| Compound | Space group | Case | Theory | Remark | Electron affinity [eV] | experimental value |
|---|---|---|---|---|---|---|
| WMoS2Se2 | Cm | sheet, 3 layers | HSE06@PBE | doubtful | 3.21 | - |
| orthorhombic germanium monosulfide | Pnma | ultrathin sheet, thickness of 3 layers | HSE06@PBE | - | 3.31 | GeS (Pnma): electron affinity 4.11 eV (photoemission ionisation energy minus band gap) |
| vacancy-ordered double perovskite rubidium hexachloropalladate | - | (111) surface, film thickness 11.4 Å | r2SCAN | - | 5.41 | - |
| silver copper sulfide | Pnma | (010) surface, film thickness 7.9 Å | PBE | - | 4.03 | - |
| Al2CO | P-6m2 | (11-20) surface, 10.4 Å film | PBE | - | 2.91 | - |
| In5P2As2Sb | I-4m2 | (100) surface, film thickness 6.4 Å | revTPSS | - | 4.62 | - |
| GaAlAs2 | - | (11-20) surface slab, approx. thickness: 10 Å, orientation: {110} (parent cubic basis) | PBE0@PBE | - | 3.79 | - |
| In4TeSe2S | - | ultrathin sheet | r2SCAN | doubtful | 4.31 | - |